Calculated properties

crystal	space group	system	theory	remark	result	experiment
CsCl-type RhAl	-	-2% uniaxial strain parallel to [110]	v2-sregTM	-	electronic density of states near the Fermi level (within about 0.2 eV) 0.291 states/eV per atom; average electron speed at the Fermi level 5.363 10⁵ m/s	-
Sr2SnBi2	Cmc21	-	r²SCAN	-	ρ_calc 6.458 g/cm3; avg. NN distance rNN 3.156 Å; lattice parameter a 4.635 Å; b lattice parameter 21.93 Å; unit-cell parameter c 7.205 Å; mean distance between the tin site and the 4 closest atoms 3.108 Å	-
CsAg2Cl3	#71	-	GGA-PBEsol	-	calculated band gap 1.48 eV	-
1T-PdTe2	-	+1% uniaxial strain parallel to [11-20]	rev-vdW-DF2	-	lowest Γ-point phonon frequency excluding acoustic modes (imaginary reported as negative) 75.60 cm^-1	-
Y2SeS	R3m	-	GAM	-	E_form -1.37 eV/atom	-
AuRhO2	#194	-	r²SCAN	-	electron effective mass m* 0.55 m_0	-
ScCdGaAl	#47	cell parameters taken from ScZnGaAl	GGA-PBEsol	-	calculated band gap 0.00 eV	-
YMo2B6	#191	-	r²SCAN	-	E_form -0.42 eV/atom	-
theta-Al2O3	-	-1% uniaxial strain parallel to [010]	HSE06+BSE	-	Eb^exc of the direct-exciton ground state 0.554 eV; photon energy of the first optically allowed exciton resonance 6.369 eV; refractive index at λ = 589 nm from the Bethe–Salpeter equation 1.772	unstrained Al2O3 (R-3c): exciton binding 0.13 eV (from a model of the critical points, by vacuum ultraviolet spectroscopy); unstrained Al2O3 (phase not stated): refractive index 1.8 (at 589 nm)
ZnAlPS	#160	-	r²SCAN	doubtful	electron effective mass m* 0.37 m_0	-
V3B4	#71	cell parameters taken from Mo3B4	MS2	-	electronic density of states near the Fermi level (within about 0.2 eV) 0.475 states/eV per atom	-
Mg4ClF7	#6	-	HSE	-	calculated minimum direct band gap 5.886 eV	-
Cd3As2O8	#2	-	HSEsol	-	B0 60 GPa	-
Mg2Cd2HgTe5	#160	-	r²SCAN	-	lowest Γ-point phonon frequency excluding acoustic modes (imaginary reported as negative) 18.64 cm^-1; lattice contribution to the thermal conductivity normal to the c axis at 300 K 2.817 W m⁻¹ K⁻¹	-
AuSbAs	#156	-	HSE	without LO-TO splitting	highest Γ-point phonon frequency 145 cm^-1	-
ZnSnP2	#115	ε_biax = +1% in the (001) plane	DFT-LDA	-	calculated band gap 0.36 eV	unstrained ZnSnP2 (I-42d): band gap 1.66 eV
ZnPbSn2S2Se2	#10	-	optB88-vdW	doubtful: the cell and its end members may not have kept one structure	formation energy referenced to the P2/m phases of PbSnSSe and ZnSnSSe 48.61 meV atom⁻¹	-
BaHfAs2O8	C2/m	-	AM05	-	calculated minimum direct band gap 4.304 eV	-
KRb3AuICl2	#6	-	MACE-MPA-0+D3(BJ) (machine-learned potential)	-	V/N 38.4 Å³/atom	-
In5As2P3	#160	-	r²SCAN	-	E_form -0.37 eV/atom	-
NiSn	#194	-	MACE-MPA-0 (machine-learned potential)	-	V/N 17.7 Å³/atom	volume 18.18 Å³/atom (diffraction)
In3AsO4	#173	-	SevenNet-0 (machine-learned potential)	-	Hill-averaged shear modulus GH 8.29 GPa; polycrystalline Young's modulus (Hill) 21.10 GPa; stiffness matrix element C11 21.65 GPa; stiffness matrix element C12 8.81 GPa; stiffness matrix element C13 12.01 GPa; stiffness matrix element C33 35.26 GPa	-
LiBS2	#122	-	r²SCAN	without LO-TO splitting	highest Γ-point phonon frequency 685 cm^-1	-
Pt4Pd4ZnAg	#12	-	DFT-LDA	-	electronic density of states near the Fermi level (within about 0.4 eV) 1.225 states/eV per atom	-
W2MnRu	#225	-	HSE12	doubtful: the cell isn't fully relaxed	calculated band gap 0.00 eV	-
Cu2HgGeSSe3	#8	-	HSE	-	electron effective mass m* 0.08 m_0	-
NbMn4In	#216	-	rSCAN	doubtful: it includes the strain energy of another functional's geometry	E_form 0.06 eV/atom	-
KAlGeO4	#82	-	DFT-LDA	without LO-TO splitting	highest Γ-point phonon frequency 882 cm^-1	-
delafossite ScCuO2	#166	-	r²SCAN	without LO-TO splitting	highest Γ-point phonon frequency 700 cm^-1	-
Zr5Ga	#123	-	DFT-LDA	-	electronic density of states near the Fermi level (within about 0.2 eV) 1.055 states/eV per atom	-
Ca10MgCd	#139	-	DFT-LDA	-	E_form -0.08 eV/atom	-
In4N3Sb	#160	-	r²SCAN	-	E_form 0.05 eV/atom	-